Computed values

Mg₄RbP₂As (P4/mmm) by mBJ (remark: doubtful) -> hole conductivity effective mass (directional harmonic mean) 1.107 m₀
Ga₂InBP₄ (R3m), (0001) in-plane biaxial strain of +1% by LDA -> energy difference ΔE with respect to the unstrained lattice 2.186 meV atom⁻¹, mean in-plane stress σ∥ (positive = tensile) 1.826 GPa
In₂Ir (Fm3̄m) by N12 -> lowest zone-center optical phonon frequency (negative if imaginary) 144.6 cm^-1
Ga₂In₂NAs₃ (R3m) by LDA -> cell volume per atom 22.0 Å^3/atom
Mo₂TiZrS₈ (Cm) by r2SCAN+D3(BJ) -> average distance d_avg from Ti to the 6 nearest atoms 2.447 Å, average distance d_avg from Zr to the 6 nearest atoms 2.529 Å
hexagonal close-packed Ar, at a pressure of 8 GPa by rVV10 -> calculated band gap Eg 9.30 eV; vs experiment: Ar (Fm-3m) at ambient pressure: band gap 14.2 eV (exciton series limit in absorption and reflection)
Zn₄Sn₂SeTe₅ (P3m1) by r2SCAN -> cell volume per atom 25.4 Å^3/atom
HgZnAg₈Ba₂ (P6̄m2) by PBEsol -> near-Fermi-level density of states (DOS, window half-width ≈ 0.4 eV) 0.419 states/eV per atom, shear modulus (VRH average) 23.56 GPa, E_Hill 63.43 GPa, elastic stiffness coefficient c11 94.37 GPa, elastic stiffness coefficient c12 45.75 GPa, elastic stiffness coefficient c13 57.31 GPa
ZnBeS₂ (Pmc2₁) by r2SCAN (remark: doubtful) -> average electron effective mass 0.39 m₀
BaPbTe2 (R-3m) by PBEsol -> average electron effective mass 0.20 m₀
MoTe₂ (P6̄m2), +3% equibiaxial strain in (0001), other strain components zero by LDA -> energy difference ΔE with respect to the unstrained lattice 20.92 meV atom⁻¹, mean in-plane stress σ∥ (positive = tensile) 4.037 GPa
ZrHf₂N₂ (R3̄m) by PBEsol -> ρ(300 K) 41.5 μΩ cm
Lu₃C (Immm) by HISS -> cell volume per atom 23.5 Å^3/atom
Ni₂FeTa (I4/mmm) by AM05 -> magnetization M 0.44 μB/atom
CaBa₃Te₄ (Cmmm) by PBEsol+D3(BJ) -> calculated band gap Eg 1.57 eV
1T-PtSe2 (P-3m1) by r2SCAN+rVV10 -> cell volume per atom 21.1 Å^3/atom; vs experiment: volume 20.18 Å³/atom (diffraction)